Computed values

Crystal & Space group & Case & Theory & Remark & Result & experimental value \\
\hline
CsBa2SnS4Cl & P21/c & - & HSE06 & - & calculated minimum direct energy gap 3.79 eV & - \\
chalcopyrite copper aluminum selenide & I4̄2d & - & HSE06+D3 & - & E_f -0.76 eV atom⁻¹ & - \\
hexavanadium tridecaoxide (V₆O₁₃) & C2/m & - & r2SCAN+D3 & - & bulk modulus B 190 GPa & - \\
LiEuPSe₄ & Ama2 & - & BLYP & it relaxed far from the starting structure & a-axis length 9.208 Å; b lattice parameter 10.438 Å; unit-cell edge length c 9.187 Å & a = 10.559, b = 10.415, c = 6.492 Å (crystal structure refinement, on the paper's own axes) \\
C14 Laves phase TiCr₂ & - & - & r2SCAN+D3 & - & cell volume per atom 13.1 Å³ per atom & volume 14.05 Å³/atom (diffraction) \\
tetragonal BiOCl & P4/nmm & - & SCAN & - & cell volume per atom 18.9 Å³ per atom & volume 18.49 Å³/atom (293 K, diffraction) \\
Sn2Ta2O7 & Fd-3m & - & PBE0 & - & calculated bandgap 3.07 eV & - \\
cubic disodium molybdate & - & - & PBE0 & of the electrons alone, at long wavelengths & refr. index 1.64; double refraction 0.000 & refractive index 1.714 \\
orthorhombic BaI2 & Pnma & - & r2SCAN0 & - & a-axis length 8.949 Å; b lattice parameter 5.355 Å; unit-cell edge length c 10.751 Å & a = 8.922, b = 5.304, c = 10.695 Å (quoted from Brackett et al., on the paper's own axes) \\
beryllium telluride (BeTe) & F4̄3m & - & r²SCAN & - & bulk modulus B 59 GPa & bulk modulus 66.8 GPa \\
zinc indium telluride (ZnIn₂Te₄) & I4̄ & - & BLYP & - & cell volume per atom 38.5 Å³ per atom & - \\
antimony selenide iodide (SbSeI) & Pnma & on the r2SCAN+rVV10 structure & G0W0 from r2SCAN, plus r2SCAN's shift by spin-orbit coupling & - & calculated minimum direct energy gap 2.05 eV & - \\
CuSe3Br & Pmna & - & revPBE+D3 & - & cell volume per atom 23.0 Å³ per atom & volume 24.80 Å³/atom (diffraction) \\
rock-salt LaSe & Fm-3m & - & PBE+D3 & - & E_f -2.04 eV atom⁻¹ & formation enthalpy -405 kJ/mol (cubic, 298 K) \\
alpha-Al2O3 & R-3c & - & LDA & - & single-crystal elastic constant C33 492 GPa; single-crystal elastic constant C44 152 GPa; single-crystal elastic constant C66 164 GPa & C33 502 GPa (corundum, single crystal, adiabatic), C44 147.39 GPa (trigonal, single crystal, 300 K), C66 167 GPa (trigonal, single crystal) \\
γ-trigermanium tetranitride & - & on the r2SCAN structure & QSGW & - & calculated minimum direct energy gap 4.33 eV & - \\
alpha-stannous sulfide & - & - & revPBE & - & sound velocity, longitudinal 2.47 km/s; S-wave velocity V_S 1.55 km/s; Debye characteristic temperature 161 K & longitudinal speed of sound 3715 m/s, or 3.715 km/s (ultrasonic pulse echo), transverse speed of sound 1701 m/s (ultrasonic pulse echo), Debye temperature 190 K (effective lattice temperature seen by Sn, high-temperature region, 119Sn Mössbauer recoil-free fraction) \\
Ca3Fe2Si3O12 & Ia-3d & - & vdW-DF3-opt2 & - & E_f -2.76 eV atom⁻¹ & formation enthalpy -5761.6 kJ/mol (andradite, 298 K) \\
scheelite-type strontium molybdate(VI) & - & - & PBE+U & - & sound velocity, longitudinal 4.80 km/s; S-wave velocity V_S 2.61 km/s; Debye characteristic temperature 349 K & longitudinal speed of sound 5.106 km/s (298 K, Hill average from single-crystal elastic constants, ultrasonic pulse), transverse speed of sound 2.712 km/s (Hill average from single-crystal elastic constants, ultrasonic pulse), Debye temperature 252 K (scheelite, from elastic constants) \\
AgAuTe₄ & P2/c & - & HSEsol & - & single-crystal elastic constant C33 96.4 GPa; single-crystal elastic constant C44 18.7 GPa; single-crystal elastic constant C66 32.3 GPa & - \\
Fe₂BP₃O₁₂ & P6₃/m & - & LDA & - & a-axis length 7.953 Å; unit-cell edge length c 7.331 Å & a = 8.035, c = 7.416 Å (hexagonal, single crystal) \\
spinel cadmium selenochromite & - & on the r2SCAN structure & r2SCAN0 & - & calculated bandgap 2.14 eV & band gap 1.3 eV (300 K) \\
diamond cubic Si & Fd-3m & - & PET-OMAD, harmonic, on a structure that the potential relaxed and DFT didn't & - & ω_TO(Γ) 506 cm⁻¹; ω_LO(Γ) 506 cm⁻¹ & zone-centre TO phonon 521 cm⁻¹ (diamond, 298 K, degenerate with LO), zone-centre LO phonon 63 meV (300 K) \\
KAg₁₁V₄O₁₆ & Pbca & - & GGA-PBE & - & a-axis length 10.414 Å; b lattice parameter 17.375 Å; unit-cell edge length c 10.756 Å & - \\